Fe3Pt5 [P2/m], Al substituting for Pt (site 4 of 4), 1 in 20 by PBEsol → electronic density of states near the Fermi level (within about 0.4 eV) 0.856 states/eV per atom, spin polarization P close to the Fermi level 2.03 %, net spin magnetisation per cell 0.826 μ_B, max. atomic spin moment m<sub>s</sub> 3.115 μ_B
Ba<sub>4</sub>Ga<sub>6</sub>Al<sub>8</sub>SiGe [#121] by r2SCAN → ΔE<sub>f</sub> -0.4 eV/atom
Nb<sub>3</sub>CN<sub>2</sub> [#4] by PBEsol (remark: doubtful: it relaxed to a cell whose proportions differ from the given one's by over 8%) → electronic density of states near the Fermi level (within about 0.4 eV) 0.343 states/eV per atom, modulus of rigidity (Hill average) 190.6 GPa, VRH-averaged elastic modulus E 479.9 GPa, Poisson's ratio (Hill) 0.259, isotropic aggregate V<sub>P</sub> 8.386 km/s, v<sub>t</sub> (polycrystal) 4.785 km/s
Sr5Pd2Sn [Fmmm], Bi substituting for Sn, 1 in 4 by r2SCAN → cell parameter a 11.79 Å, lattice constant b 11.80 Å, cell length c 15.43 Å, mean dopant–neighbour distance over the 10 closest atoms 3.641 Å, relative change in mean atomic volume 0.409 %
TaMoS<sub>3</sub>Te [#10] by r²SCAN+rVV10 → ΔE<sub>f</sub> -0.9 eV/atom
C54 titanium disilicide [#70] by PBEsol → atomic volume 14 Å³/atom [experiment: volume 14.14 Å³/atom (diffraction)]
HfFeRhAl [#216], (110) facet, 6.5 Å thin film by r2SCAN → net magnetic moment μ 0.4 μB per atom
Sn<sub>4</sub>GeS<sub>4</sub>Se<sub>6</sub> [#8], freestanding sheet, layer number N = 1 by r²SCAN+D3(BJ) → average nearest-neighbour interatomic distance 2.580 Å, thickness excluding van der Waals radii 3.388 Å, cell parameter a 3.721 Å, lattice constant b 32.05 Å
6H-plumbous iodide by PBE0@PBE → theoretical band gap 3.6 eV [experiment: PbI2 (P-3m1): band gap 2.3 eV]
AuCu<sub>2</sub> [#194] by HSE06 → electronic density of states near the Fermi level (within about 0.4 eV) 0.224 states/eV per atom
ScCu<sub>2</sub>Al<sub>3</sub> [#191] by WC → theoretical band gap 0.0 eV
LiMnPO<sub>4</sub> (lithium manganese(II) phosphate) [#63], Fe substituting for Mn (FeMn), 1-in-4 replacement by r2SCAN (remark: not the ground state) → net spin magnetisation per cell 19 μ_B, max. atomic spin moment m<sub>s</sub> 4.565 μ_B
Ca2AgAu3Ge2S4Se4 [P2] by HSE06 → crystallographic density D<sub>x</sub> 5.384 g/cm^3, average nearest-neighbour interatomic distance 2.383 Å, cell parameter a 6.530 Å, lattice constant b 7.157 Å, cell length c 9.041 Å, β (conventional cell) 92.77 degrees
FeIr3Ga2 [P4/mmm], (101) surface, 5.7 Å film by r2SCAN (remark: doubtful: it includes the strain energy of another functional's geometry) → surface energy σ 2.3 J/m2
FePSe [P21/c] by TM (remark: doubtful: the cells may differ in a second way, such as a distortion that only some of them made, so their differences needn't come from the stated change) → theoretical highest occupied to lowest unoccupied eigenvalue gap 0.209 eV
K<sub>4</sub>BeP<sub>2</sub> [#166], (11-20) facet, 8.3 Å thin film by r²SCAN+D3(BJ)-ATM → ionization energy 2.8 eV
InGa<sub>2</sub>As<sub>2</sub>Sb [#44], (100) facet, 8.4 Å thin film by HSE06 → CBM depth below vacuum 3.6 eV
In<sub>2</sub>PSb [#8], (010) facet, 6.6 Å thin film by r2SCAN → ionization energy 5.1 eV
Rh<sub>2</sub>CuAl [#225], (110) facet, 8.3 Å thin film by r2SCAN → electronic density of states near the Fermi level (within about 0.2 eV) 0.828 states/eV per atom
YScGa<sub>2</sub>O<sub>6</sub> [#147] by LDA (remark: doubtful: it includes the strain energy of another functional's geometry) → ΔE<sub>f</sub> -3.1 eV/atom
FeGa<sub>3</sub> (iron trigallide) [#136], Li substituting for Ga (LiGa) (3-fold site), 1-in-24 replacement by r2SCAN (remark: doubtful) → cell parameter a 6.174 Å, cell length c 6.580 Å, mean dopant–neighbour distance over the 3 closest atoms 2.533 Å, relative change in mean atomic volume 0.916 %
orthorhombic tungsten(IV) telluride by vdW-DF2 (remark: doubtful: it includes the strain energy of another functional's geometry) → ΔE<sub>f</sub> 0.3 eV/atom [experiment: formation enthalpy -38 kJ/mol (single crystal, 298.15 K, fluorine combustion calorimetry)]
Fr<sub>2</sub>CuF<sub>6</sub> [#225] by r²SCAN-L → electronic density of states near the Fermi level (within about 0.4 eV) 0.317 states/eV per atom, spin polarization P close to the Fermi level 96.95 %, max. atomic spin moment m<sub>s</sub> 0.511 μ_B
PtNiCu6 [C2/m], (010) surface, 9.1 Å film by r2SCAN → E<sub>vac</sub> − E<sub>F</sub> 4.9 eV